Within r2SCAN, orthorhombic Ba2 Cd1 Te3 [Pnma] is found to have a ρ of 5.56 g/cm^3, an energy relative to the most stable decomposition products of 9 meV/atom and a cohesive energy Ec of 3.59 eV/atom.
Within r2SCAN, the (021) surface of LiScF4 [Pbcn] is found to have a specific surface energy of 0.6 J/m^2.
When GeTe (R3m) is measured, the cohesive energy is 589 kJ/mol (heats of formation). Within AFQMC on cohesion (with the RPA's size correction), orthorhombic germanium monotelluride (GeTe) [Pnma] is found to have an AFQMC cohesive energy of 3.169 eV/atom and a relative correlation contribution to the cohesive energy of 63 %.
Within r2SCAN+U+rVV10, Tl2Ni(H2P2O7)2·2H2O [P-1] (remark: the magnetic order is undecided) is found to have a magnetization M of 0.1 μ_B/atom.
trigonal calcium orthogermanate (Ca2GeO4) [P-3m1] was studied in HSE06, where its computed smallest direct band-gap energy Eg,dir equals 5.18 eV and its computed Eg (with SOC) equals 4.94 eV.
Within r2SCAN, tetragonal B1 C1 Th1 [P4_122] is found to have a shear elastic modulus of 77 GPa and a Young's modulus of 193 GPa.
In experiments on Bi2MnTe4 (R-3m), the band gap is 0.17 eV (single crystal, 30 K, infrared interband onset). Within PBEsol+DMFT at 600 K with no U on the anions, paramagnetic, rhombohedral manganese bismuth telluride (Bi2MnTe4) [R-3m] (double counting: following, bands: pbesol, kelvin: 600) is found to have a computed paramagnetic-phase band gap from dynamical mean-field theory of 0.73 eV, a max. long-lived local moment mz (DMFT, PM phase) of 4.74 Bohr magnetons and a largest equal-time local moment along one axis in DMFT of 4.77 Bohr magnetons.
Ti4NiBi2 [I4/mcm] was studied in r2SCAN, where its largest local moment equals 0.50 Bohr magnetons, its magnetisation μ0M equals 0.00 T, its spin polarization ratio at the Fermi energy (absolute value) equals 0.00 % and its energetic preference for ferromagnetism over the lowest-lying alternative ordering equals -13 meV per magnetic atom.
rhombohedral In1 Mg2 O6 Sb1 [R3] was studied in the RPA on formation and cohesion (on r2SCAN's orbitals) (remark: from fcc In), where its RPA-calculated E_form equals -2.29 eV/atom.
hexagonal Ba3 N3 W1 [P6_3/m] (non-spin-polarized) was studied in r2SCAN, where its E_form equals -0.9 eV/atom.
orthorhombic Cr1 Ni1 P1 [Pnma] (u: 6.4, j: 0.35, double counting: fixed, bands: pbesol, kelvin: 600) was studied in PBEsol+DMFT at 600 K with U = 6.4 eV, J = 0.35 eV and a fixed double counting, where its magnetic-ion share of the DMFT DOS at the gap edge where that share is smaller (0 if gapless or if a wide band sets the gap) equals 0.00 %.
Within HSE06, MoBr2Cl2 [P2/c] is found to have a computed Eg of 1.1 eV.